Compound & Symmetry & System & Functional & Remark & Volume per atom [Å³ per atom] & expt. \\
\hline
Li2CaGeO4 & I-42m & -1% biaxial strain in the (001) plane & PBE & - & 11 & unstrained Li2CaGeO4 (I-42m): volume 10.89 Å³/atom (diffraction) \\
BaMnSb2 & I4/mmm & +1.2% biaxial strain in the (100) plane & PBEsol & - & 29 & unstrained BaMnSb2 (I4/mmm): volume 31.22 Å³/atom (diffraction) \\
hexagonal NiSe & P6_3/mmc & +2% biaxial strain in the (0001) plane & PBE & - & 16 & unstrained NiSe (P63/mmc): volume 15.51 Å³/atom (diffraction) \\
L12 MgAg3 & Pm-3m & - & PBEsol & - & 17 & volume 17.34 Å³/atom (diffraction) \\
SnSi4Ge5 & R3m & -1.6% uniaxial strain along [0001] & PBEsol & - & 22 & - \\
Mg2Cd4ZnS7 & R-3m & - & r2SCAN & - & 19 & - \\
NdMn2Si2 & I4/mmm & - & PBEsol & - & 16 & volume 16.80 Å³/atom (diffraction) \\
NiSi2 & Fm-3m & at 4.5 GPa & r2SCAN & - & 13 & NiSi2 (Fm-3m) at ambient pressure: volume 13.17 Å³/atom (diffraction) \\
sigma-phase Ta2Al & - & at 2.5 GPa & PET-OMAD-S (machine-learned potential) & - & 16 & - \\
MgZnSiGeO6 & R3 & +3% biaxial strain in the (0001) plane & PET-OMat-S+D3(BJ) (machine-learned potential) & - & 10 & - \\
antiperovskite Ni3InN & - & - & PET-OMat-S (machine-learned potential) & - & 12 & - \\
SnSi3 & P-3m1 & - & RPBE & - & 25 & - \\
HfTi3O8 & C2/m & - & CHGNet 0.3.0+D3(BJ) (machine-learned potential) & - & 11 & - \\
Mg2CdZnO4 & P4/mmm & - & PBE & - & 11 & - \\
NiO & R-3m & +1% biaxial strain in the (11-20) plane & PBEsol & - & 9 & unstrained NiO (Fm-3m): volume 9.11 Å³/atom (diffraction) \\
W4S3Se5 & P3m1 & -1.5% biaxial strain in the (0001) plane & PBE+D3(BJ) & - & 18 & - \\
RuNiGe2 & Pmn21 & - & r2SCAN & - & 14 & - \\
PtPd2NiSi4 & Pm & +2.25% uniaxial strain along [010] & PBE & - & 15 & - \\
ScYO3 & P3m1 & - & LDA & - & 12 & - \\
Sc7InN8 & P2/m & at 6 GPa & PET-OMat-S (machine-learned potential) & - & 11 & - \\
Ge3Si7 & Imm2 & - & PBEsol & - & 21 & - \\
1T-PtSe2 & P-3m1 & - & LDA & - & 20 & volume 20.18 Å³/atom (diffraction) \\
CdZnS2 & P-4m2 & - & PBE & - & 23 & - \\
Ru2PS & Pmm2 & - & SevenNet-0 (machine-learned potential) & doubtful: it relaxed to a cell whose proportions differ from the given one's by over 8% & 15 & - \\